DFT (r2SCAN) gives trigonal Al₂NP (space group P3m1) a heat of formation of -0.84 eV atom⁻¹.
DFT (LDA) predicts that ZrSc3B2C4 (space group Amm2) (remark: doubtful: it includes the strain energy of another functional's geometry) has a heat of formation of -0.66 eV atom⁻¹.
PET-OMat-S (machine-learned potential) gives Mn2CdSi (space group P4/mmm) a heat of formation of -0.03 eV atom⁻¹.
PET-OMat-S (machine-learned potential) predicts that rhombohedral ordered Sn₀.₅Si₀.₅C (space group R3m) has a heat of formation of 0.40 eV atom⁻¹.
DFT (PBE) predicts that monoclinic SnPbSi₄Ge₆ (space group C2) has a heat of formation of 0.13 eV atom⁻¹.
SCAN gives Cd3TeSSe (space group Cm) (remark: doubtful: it includes the strain energy of another functional's geometry) a heat of formation of -0.63 eV atom⁻¹.
DFT (PBE) gives ScZr2TaO8 (space group I-4) a heat of formation of -3.27 eV atom⁻¹.
SevenNet-0+D3(BJ) (machine-learned potential) predicts that tetragonal Cs₃BrI₂ (space group P4/mmm) has a heat of formation of -1.89 eV atom⁻¹.
DFT (r2SCAN) predicts that orthorhombic MgSn₂Ge₃O₆ (space group Pmm2) (remark: doubtful: it includes the strain energy of another functional's geometry) has a heat of formation of -1.38 eV atom⁻¹.
PBE+D3(BJ) gives monoclinic ordered In₀.₅Ga₀.₅S₀.₃₇₅Se₀.₆₂₅ (space group Pm) a heat of formation of -0.54 eV atom⁻¹.
DFT (PBEsol) predicts that Pd2Pt2GeSi3 (space group Pm) has a heat of formation of -0.64 eV atom⁻¹.
DFT (r2SCAN) predicts that BaSrZrRuO6 (space group Cm) (remark: doubtful: it includes the strain energy of another functional's geometry) has a heat of formation of -2.74 eV atom⁻¹.
DFT (PBEsol) predicts that MgGa2SnN4 (space group Pm) has a heat of formation of -0.45 eV atom⁻¹.
SCAN gives monoclinic HfPb₂Si₃N₈ (space group C2) (remark: doubtful: it includes the strain energy of another functional's geometry) a heat of formation of -0.49 eV atom⁻¹.
PET-OMAD-S (machine-learned potential) gives a sheet of TiSSe (space group P3m1) (1 layer) (remark: doubtful: it includes the strain energy of another functional's geometry) a heat of formation of -1.24 eV atom⁻¹.
DFT (PBEsol) gives In2GaAlSb3As (space group Pmm2) a heat of formation of -0.10 eV atom⁻¹.
DFT (r2SCAN) predicts that rhombohedral ordered Sc₀.₅In₀.₂₅Al₀.₂₅N (space group R3̄m) has a heat of formation of -1.34 eV atom⁻¹.
DFT (LDA) gives monoclinic ordered W₀.₅Mo₀.₅SeTe (space group Pm) (remark: doubtful: it includes the strain energy of another functional's geometry) a heat of formation of -0.34 eV atom⁻¹.
DFT (PBEsol) predicts that monoclinic Pb₂P₂S₇ (space group C2) has a heat of formation of -0.37 eV atom⁻¹.
DFT (PBE) predicts that monoclinic ordered In₀.₃₇₅Ga₀.₃₇₅Al₀.₂₅N (space group Cm) has a heat of formation of -0.38 eV atom⁻¹.
DFT (LDA) gives monoclinic Pb₄Si₄C₅Ge₃ (space group Pm) (remark: doubtful: it includes the strain energy of another functional's geometry) a heat of formation of 0.74 eV atom⁻¹.
optB88-vdW gives a sheet of Cu2WS4 (space group P-42m) (1 layer) a heat of formation of -0.45 eV atom⁻¹.
MACE-MPA-0 (machine-learned potential) gives orthorhombic Sc₂InN₃ (space group Pmmm) a heat of formation of -1.19 eV atom⁻¹.
MACE-MPA-0 (machine-learned potential) predicts that full-Heusler Co₂FeGe has a heat of formation of -0.16 eV atom⁻¹. In the lab, Co2FeGe (Fm-3m) shows a formation enthalpy of -46 kJ/mol (give or take 0.022, at 298 K, by direct synthesis calorimetry).